formula	symmetry	case	observed	method	remark	result
ordered Cd₀.₅Zn₀.₅Cl₂	-	2D sheet, +2.4% biaxial strain in its plane	-	DFT-LDA	-	valence band maximum below the vacuum level 8.05 eV
lanthanum ruthenium aluminum oxide La₂RuAlO₆	Fm-3m, cubic	-	-	DFT-LDA	-	cell length a 7.628 Å; volumetric mass density 7.511 g/cm^3; average nearest-neighbor distance ⟨dNN⟩ 2.027 Å
Cs2Ge2Br3I3	Pmmm	-	-	DFT (PBEsol)	-	calculated VBM–CBM gap 0.50 eV
In3P2As	Cc	+1% uniaxial strain along [001]	-	GFN1-xTB (tight binding)	-	volume 27.1 A^3/atom
Ge₂HfTiO₆	Pmm2, orthorhombic	-	-	DFT (PBE)	-	electron effective mass m* 0.46 m0
ordered CdS₀.₅Se₀.₅	P3m1, trigonal	-	-	HSE06@PBE	-	calculated VBM–CBM gap 1.55 eV
LiBiWO6	Imma	-	-	PET-MAD-S 1.6+D3(BJ) (machine-learned potential)	-	B0 99 GPa
zirconium titanium vanadium nitride Zr₂Ti₂VN₅	R-3m, rhombohedral	-0.8% biaxial strain in the (0001) plane	-	DFT (PBEsol)	-	density of states N(E) averaged over approximately EF ± 0.2 eV 0.450 states/eV per atom; ΔE vs. the undeformed cell 1.953 meV atom⁻¹; average of the two in-plane principal stresses (tension taken as positive) -3.929 GPa
TiSiO4	Cmmm	-0.8% biaxial strain in the (010) plane	-	PET-OMat-S (machine-learned potential)	without LO-TO splitting	top zone-centre optical mode 843 cm-1
potassium copper titanium nitride KCuTiN₂	P-4m2, tetragonal	-	-	DFT (PBEsol)	-	hole effective mass (harmonic mean over directions) 1.465 m0
w-BN	-	+1.5% uniaxial strain along [11-20]	unstrained BN (hexagonal, AA' stacking, P63/mmc): highest zone-centre phonon 1366 cm⁻¹ (Raman spectroscopy)	DFT (PBEsol)	without LO-TO splitting	top zone-centre optical mode 1109 cm-1
HfSSe	P3m1, trigonal	-	-	GW (G0W0 from PBE)	-	calculated VBM–CBM gap 1.26 eV
barium strontium zirconium oxide BaSrZr₂O₆	P4/mmm, tetragonal	+1.5% biaxial strain in the (001) plane, other dimensions held	-	DFT (PBE)	-	electron effective mass m* 0.50 m0
beta-Si₃N₄	-	at 3 GPa	-	GFN1-xTB (tight binding)	-	hole effective mass (harmonic mean over directions) 1.656 m0
MoSeTe	-	2D sheet	-	HSE06 hybrid DFT	-	calculated VBM–CBM gap 1.93 eV
vanadium tin sulfide VSnS₄	P-3m1, trigonal	-	-	PBE+rVV10L	doubtful	density of states N(E) averaged over approximately EF ± 0.2 eV 0.297 states/eV per atom; spin polarization P close to the Fermi level 90.53 %
protactinium nitride PaN	Fm-3m, cubic	-	-	revTPSS	doubtful	mean Fermi speed 4.058 10⁵ m/s
ordered CdS₀.₅Te₀.₅	P3m1, trigonal	-	-	DFT (PBEsol)	-	volume 29.0 A^3/atom
layered perovskite Sr2RuO4	I4/mmm	+2% uniaxial strain along [100]	-	DFT (PBE)	-	density of states N(E) averaged over approximately EF ± 0.2 eV 0.506 states/eV per atom; spin polarization P close to the Fermi level 7.97 %; largest atomic spin magnetic moment 0.284 μB; ΔE vs. the undeformed cell 2.606 meV atom⁻¹; uniaxial tensile stress (negative in compression) 2.888 GPa
NiCu₂Ag intermetallic	P4/mmm, tetragonal	-	-	DFT (PBEsol)	-	volume 12.5 A^3/atom
monoclinic SnK₂Cl₆	-	-	-	SCAN	-	calculated VBM–CBM gap 3.31 eV
PbZn4SeTe4	R3m	-	-	DFT-LDA	doubtful: the gap is so narrow that the bands may be inverted	electron effective mass m* 0.58 m0
magnesium oxide MgO	-	2D sheet	-	HSE06 hybrid DFT	-	calculated VBM–CBM gap 4.91 eV
In₃GaSbBi₃	Pmm2, orthorhombic	-0.5% uniaxial strain along [100]	-	PET-OMat-S (machine-learned potential)	-	volume 29.8 A^3/atom